| Crystal | Space group | System | Functional | Remark | Result | expt. |
|---|---|---|---|---|---|---|
| silver aluminium oxide | Pna2₁, no. 33 | Ca_{Ag}, site fraction 1/8 | HSE | - | calculated largest gap near EF 2.226 eV; calculated HOMO-LUMO gap 0.000 eV | AgAlO2 (Pna21): optical gap = 2.8 eV (give or take 0.1, at an unstated temperature, by diffuse reflectance, on a powder) |
| In₆Ga₂As₅Sb₃ | Cm, no. 8 | P_{Sb} (site 2 of 3), site fraction 1/6 | HISS | - | calculated largest gap near EF 0.684 eV; calculated HOMO-LUMO gap 0.684 eV | - |
| Mg3BN3 | P4/mmm | Sc substituting for Mg (4-fold site), 1 in 24 | GGA-PBEsol | - | calculated largest gap near EF 0.239 eV; calculated HOMO-LUMO gap 0.000 eV | - |
| MgCdSTe | I212121 | As substituting for S, 1 in 8 | DD-r²SCANH | doubtful | calculated largest gap near EF 1.335 eV | - |
| SrCuInS3 | Cmcm | neutral In-on-Sr antisite, 36-atom cell | HSE | - | calculated largest gap near EF 1.097 eV; calculated HOMO-LUMO gap 0.000 eV | - |
| In₂Ga₂BAs₅ | Cm, no. 8 | neutral Inᵢ, 50-site supercell | HSE | doubtful: a hybrid seldom loses a moment, so this one has probably kept a false state from its start | calculated largest gap near EF 0.675 eV; calculated HOMO-LUMO gap 0.000 eV; net spin magnetic moment per cell 0.000 μB; largest local magnetic moment (spin contribution) 0.000 μB | - |
| In₂SSeTe | - | neutral Se_{Te} in a sheet, 35-site supercell | HISS | - | calculated largest gap near EF 0.329 eV; calculated HOMO-LUMO gap 0.329 eV | - |
| FrRb2Au3 | P4/mmm | neutral Au vacancy (next to 6 Au, 4 Fr and 4 Rb), 24-atom cell | HSE | - | calculated largest gap near EF 0.898 eV; calculated HOMO-LUMO gap 0.000 eV | - |
| Ag3PtF7 | Cm | - | LC-ωPBE | - | calculated largest gap near EF 8.350 eV; calculated HOMO-LUMO gap 8.350 eV | - |
| Pb3Ti2SnO9 | Pmm2 | Cl substituting for O (site 6 of 6), 1 in 18 | EV93 | - | calculated largest gap near EF 1.483 eV; calculated HOMO-LUMO gap 0.000 eV | - |
| KGaSb4 | Pnma | Si substituting for Ga, 1 in 8 | HSE | - | calculated largest gap near EF 0.525 eV; calculated HOMO-LUMO gap 0.000 eV | - |
| ordered SnS₁.₆Se₀.₄ | P-3m1, no. 164 | - | r²SCAN+D3(BJ) | - | calculated largest gap near EF 1.115 eV; calculated HOMO-LUMO gap 1.115 eV | SnS1.6Se0.4 (alloy, P-3m1): optical gap = 1.9 eV (300 K, piezoreflectance) |